Simulation summary

Hf3RhIr2Bi3 (space group P3m1) | HSE06 hybrid DFT | calculated direct band gap 0.36 eV
CrTaV2O6 (space group R3) | r2SCAN+U | maximum atomic magnetic moment μ_max 2.44 μB | saturation magnetization 0.00 T | lowest energy among non-FM spin configurations, referenced to FM -98 meV per magnetic atom
RhIrGa2 (space group Fm-3m) | r2SCAN meta-GGA | ρ 13.16 g cm⁻³ | energy relative to competing phases -4 meV/atom | cohesive energy per atom 5.15 eV per atom | Fermi-level density of states 0.39 per eV per atom
CsSnIO6 (space group P312) | r2SCAN+rVV10 | ρ 4.84 g cm⁻³ | energy relative to competing phases 58 meV/atom | cohesive energy per atom 3.74 eV per atom
hcp FeH (space group P63/mmc) | DFT (PBE) | net magnetization 0.97 μB/atom [expt.: FeH (ε' (double hcp), P63/mmc): saturation moment per atom = 1.1 μB (0 K, approximate, x about 1)]
KAgC2O5 (space group P21) | r2SCANh | calculated direct band gap 4.64 eV | ρ 3.54 g cm⁻³ | energy relative to competing phases 40 meV/atom
KMnI4 (space group Fdd2) | DFT (PBE) | average volume per atom 54.8 Å3/atom
PbCu2O2 (space group P21/c) | HSE06 hybrid DFT | calculated Eg 2.14 eV [expt.: PbCu2O2 (C2/c): band gap = 1.7 eV (powder, optical measurement)]
chromium(II) oxide (CrO) (space group Cmcm), start: HSE06 | spin-polarised G₀W₀@HSE06 (with PBE+U's spin-orbit coupling added) | HSE06+G0W0 band gap with spin-orbit coupling 3.53 eV | energy separation between spin-up and spin-down conduction band minima from one-shot GW on HSE06 with spin-orbit interaction 0.00 eV | onset of unoccupied d states measured from EC (G0W0+SOC, HSE06 starting point) 0.42 eV
Li6Mn4Sb5 (space group I-4) | DFT (PBE) | ρ 4.38 g cm⁻³ | energy relative to competing phases 135 meV/atom | cohesive energy per atom 2.80 eV per atom | Fermi-level density of states 0.58 per eV per atom
Cs4IBr3 (space group Im-3m) | rev-vdW-DF2 | average volume per atom 41.2 Å3/atom
sudburyite (palladium antimonide) (space group P63/mmc) | DFT (PBE) | E_f -0.43 eV per atom
Na2Mg3Pb2 (space group Ibam) | r2SCAN meta-GGA | average volume per atom 25.8 Å3/atom
ScRu2Si2 (space group I4/mmm) | r2SCAN meta-GGA | shear elastic modulus 72 GPa | E 190 GPa
MnFeNiAs (space group Cmcm) | r2SCAN meta-GGA | ρ 7.46 g cm⁻³ | energy relative to competing phases 67 meV/atom | cohesive energy per atom 4.10 eV per atom | Fermi-level density of states 0.45 per eV per atom
gallium oxyhydroxide (GaO(OH)) (space group I41md) | r2SCAN meta-GGA | average volume per atom 9.3 Å3/atom [expt.: GaO(OH) (Pnma): volume = 8.22 Å³/atom (293 K, diffraction)]
matlockite-type bismuth oxybromide | DFT (PBE) | E_f -1.12 eV per atom [expt.: formation enthalpy = -297 kJ/mol]
Li2Sn5 (space group P4/mbm) | r2SCAN meta-GGA | net magnetization 0.00 μB/atom
copper(II) iodide (CuI2) (space group P-3m1) | r2SCAN+rVV10 | maximum atomic magnetic moment μ_max 0.35 μB | saturation magnetization 0.13 T | unsigned degree of spin polarisation at EF 92 % | lowest energy among non-FM spin configurations, referenced to FM 4 meV per magnetic atom
orthorhombic inverse perovskite Sr3SiO | DFT (PBE) | E_f -1.32 eV per atom
Na2Al2O(BO3)2 (space group P-31c) | HSE06 hybrid DFT | calculated Eg 6.10 eV
Sc2Ni2GeTe (space group P-4m2) | r2SCAN meta-GGA | average volume per atom 17.6 Å3/atom
vanadium monoxide (VO) (space group Pmmn) | r2SCAN+U | shear elastic modulus 105 GPa | E 264 GPa
Mn2Cu3ZnAl2 (space group P-4m2) | r2SCAN meta-GGA | E_f -0.20 eV per atom